FeCoB$_{2}$ in P2$_{1}$/m, +3% [001] uniaxial strain
functional: MACE-MPA-0 (machine-learned potential)
strain energy: 4.828 meV atom⁻¹
uniaxial stress (tension positive): 6.423 GPa

half-Heusler yttrium platinum antimonide
functional: DFT (LDA)
remark: doubtful: the gap is so narrow that the bands may be inverted
CBM effective mass: 0.03 m₀

ZrS$_{2}$ (zirconium(IV) sulfide) in P$\bar{3}$m1
functional: DFT (LDA)
remark: doubtful: it includes the strain energy of another functional's geometry
ΔH$_{f}$: -1.7 eV per atom
measured: formation enthalpy = -135.3 kcal/mol (298 K)

ScGa$_{3}$O$_{6}$ in R3, +2.25% [11$\bar{2}$0] uniaxial strain
functional: DFT-PBE
theoretical min. direct gap: 3.084 eV

CuIn$_{4}$AuSn$_{4}$ in C2, ε$_{biax}$ = +1.5% in the (001) plane, all other strains zero
functional: SCAN
remark: doubtful: the k-mesh, or the interpolation on it, may be too coarse
density of states within about 0.2 eV of the Fermi energy: 0.368 states/eV per atom

YGa$_{2}$ in P6/mmm
functional: revTPSS
D(E$_{F}$): 0.410 states/eV per atom
average Fermi velocity: 6.546 10⁵ m/s

Cd$_{2}$SSe in P$\bar{4}$m2, -2.4% biaxial strain parallel to (001)
functional: DFT-PBE
out-of-plane strain ε$_{⊥}$ for the (001) orientation: 3.274 %

rhombohedral barium titanium oxide, -1.6% biaxial strain parallel to (10$\bar{1}$0)
functional: CHGNet 0.3.0+D3(BJ) (machine-learned potential)
remark: without LO-TO splitting
highest-frequency Γ mode without LO–TO splitting: 543 cm⁻¹
measured: unstrained BaTiO3 (R3m): highest zone-centre phonon = 522 cm⁻¹ (single crystal, Raman scattering)

TiSiO4 in P-6m2, +1% uniaxial strain along [1-100]
functional: rigid-ion Morse (force field)
strain energy: 0.604 meV atom⁻¹
uniaxial stress (tension positive): 0.986 GPa

Sr$_{2}$Cu$_{2}$SiGe in Pmm2, ε$_{biax}$ = +2% in the (001) plane, all other strains zero
functional: DFT-PBE
density of states within about 0.2 eV of the Fermi energy: 0.558 states/eV per atom

cubic perovskite CsCdF3 in Pm-3m, +1% biaxial strain in the (001) plane
functional: HSE06@PBE
theoretical E$_{gap}$: 5.2 eV

HfSnZr$_{2}$Te$_{8}$, 2D sheet
functional: DFT-PBE
remark: doubtful
work function: 5.0 eV

InN (indium(III) nitride)
functional: revPBE
V/N: 17 Å3/atom
measured: volume = 15.39 Å³/atom (diffraction)

Y$_{2}$InGaO$_{6}$ in P$\bar{6}$m2
functional: DFT-PBEsol
CBM effective mass: 0.38 m₀

Bi2SbTe3 in P3m1, +2% biaxial strain in the (0001) plane
functional: DFT (LDA)
theoretical E$_{gap}$: 0.0 eV

Cu$_{2}$Zn$_{3}$O$_{5}$ in R3m
functional: DFT-PBEsol
V/N: 12 Å3/atom

Cd5Se2Te3 in R3m
functional: DFT-r2SCAN
V/N: 33 Å3/atom

V$_{2}$AlO$_{4}$ in I4$_{1}$/amd
functional: DFT (LDA)
largest single-site spin moment (m$_{max}$): 2.134 μ_B

Pb4S3Se in Pmmm
functional: RPBE
remark: doubtful: it includes the strain energy of another functional's geometry
ΔE relative to the I4/mmm configuration: -0.980 meV atom⁻¹

Ta2WCN2 in Amm2, under uniaxial strain of +3% in the [010] direction, other dimensions fixed
functional: DFT-PBE
average distance from each atom to its closest neighbor: 2.087 Å
shortest Ta nearest-neighbour distance: 2.192 Å
longest Ta–neighbour distance in the first coordination sphere: 2.216 Å

SbGaSe$_{2}$Te in R3m
functional: PBE+D3(BJ)
ΔH$_{f}$: -0.3 eV per atom

Ag$_{3}$In$_{3}$Au$_{2}$ in Pmm2, pressure: 4 GPa
functional: DFT-PBE
V/N: 19 Å3/atom

Cu$_{2}$HgO$_{4}$ in I4$_{1}$/amd
functional: PBE+U
theoretical min. direct gap: 1.249 eV

Cd$_{8}$SSe$_{7}$ in Pm, +4.5% shear deformation between [100] and [010]
functional: DFT (LDA)
average distance from each atom to its closest neighbor: 2.579 Å
shortest Cd nearest-neighbour distance: 2.511 Å
longest Cd–neighbour distance in the first coordination sphere: 2.620 Å

pyrite-type titania
functional: PET-MAD-S 1.6+D3(BJ) (machine-learned potential)
v$_{L}$ (polycrystal): 9.536 km/s
polycrystalline transverse sound velocity: 5.013 km/s
Debye temperature (elastic): 788.9 K
measured: TiO2 (rutile, P42/mnm): longitudinal speed of sound = 9.26 km/s (polycrystal, Hill average from single-crystal data), transverse speed of sound = 5.076 km/s (single crystal, 298 K, Hill average from single-crystal constants, Brillouin scattering), Debye temperature = 758 K (single crystal, calorimetric, low-temperature limit, helium range)

Cd$_{3}$S$_{2}$Se in P3m1, -1% biaxial strain parallel to (0001)
functional: PBE+SOC
theoretical min. direct gap: 0.515 eV

Sr2TiMoO6 in I4/m, under uniaxial strain of -1.5% in the [100] direction
functional: DFT-PBE
lattice constant c: 7.973 Å
density ρ: 5.538 g/cm^3
average distance from each atom to its closest neighbor: 2.133 Å
shortest Sr nearest-neighbour distance: 2.740 Å
longest Sr–neighbour distance in the first coordination sphere: 2.875 Å
average strain perpendicular to the loading direction: 0.410 %

HfTiV$_{2}$O$_{8}$ in Cmm2
functional: DFT-r2SCAN
density of states within about 0.4 eV of the Fermi energy: 0.248 states/eV per atom
spin polarisation in the vicinity of the Fermi level: 99.71 %
largest single-site spin moment (m$_{max}$): 1.155 μ_B

Ba$_{2}$Zr$_{2}$Pd$_{3}$O$_{8}$ in I4/mmm
functional: DFT-PBEsol
V/N: 15 Å3/atom

SnPtS$_{4}$ in C2/m, -1.5% biaxial strain parallel to (001)
functional: GW (G₀W₀@PBE)
theoretical E$_{gap}$: 1.4 eV

Ti4V2Ag3O13 in C2/m
functional: DFT-r2SCAN
largest single-site spin moment (m$_{max}$): 1.430 μ_B

NbMo$_{2}$CrN$_{4}$ in P2/m, +1.5% biaxial strain parallel to (100)
functional: MACE-MPA-0 (machine-learned potential)
strain energy: 8.881 meV atom⁻¹
average in-plane stress (tensile positive): 9.443 GPa